orthorhombic BaCaTi2O6 [Pmm2, No. 25] was studied in PBEsol+U, where its theoretical electronic band gap equals 2.38 eV.
Within PET-OMat-S (machine-learned potential), In3AlN4 [Pc] is found to have a volume per atom of 14.5 Å3/atom.
hexagonal Ti7V [P-6m2, No. 187] was studied in DFT-LDA (remark: doubtful: it includes the strain energy of another functional's geometry), where its formation energy from the elements equals 0.08 eV atom⁻¹.
B1 aluminum nitride (ε_biax = -2% in the (001) plane) was studied in HSE06@PBE, where its theoretical electronic band gap equals 5.75 eV. Measurements on unstrained AlN (2H, P63mc) find a band gap of 6.2 eV (300 K).
Within PET-OMat-S (machine-learned potential), trigonal SnGe3 [P-3m1, No. 164] is found to have a min. optical phonon freq. at Γ (imag. as negative) of 33.47 cm⁻¹.
α-boron [R-3m, No. 166] was studied in GGA-PBEsol, where its volume per atom equals 7.2 Å3/atom. In the lab, it shows a volume of 7.32 Å³/atom (diffraction).
Within LAK, monoclinic HfTiWSi6 [P2, No. 3] is found to have a density of states within about 0.2 eV of the Fermi energy of 0.225 states/eV per atom.
Within MACE-MPA-0+D3(BJ) (machine-learned potential), aktashite (Cu6Hg3As4S12) (uniaxial strain ∥ [0001]: +1.5%) is found to have a min. optical phonon freq. at Γ (imag. as negative) of 35.31 cm⁻¹.
Within PET-OMat-S (machine-learned potential), orthorhombic SrCaH4 [Cmc21, No. 36] (under 2 GPa) is found to have a volume per atom of 13.7 Å3/atom.
Within RPBE+D3, trigonal AlBNSb [P3m1, No. 156] (under 5 GPa) is found to have a density of states within about 0.2 eV of the Fermi energy of 0.097 states/eV per atom.
BaSrTi2O6 [I4mm] (+1% uniaxial strain along [100]) was studied in GGA-PBEsol, where its E_strained − E_unstrained equals 0.971 meV/atom and its uniaxial stress σ (positive in tension) equals 2.694 GPa.
Al2O3 [R3m] (+0.8% uniaxial strain along [0001]) was studied in rigid-ion Morse (force field), where its volume per atom equals 8.8 Å3/atom. When unstrained Al2O3 (R-3c) is measured, the volume is 8.49 Å³/atom (diffraction).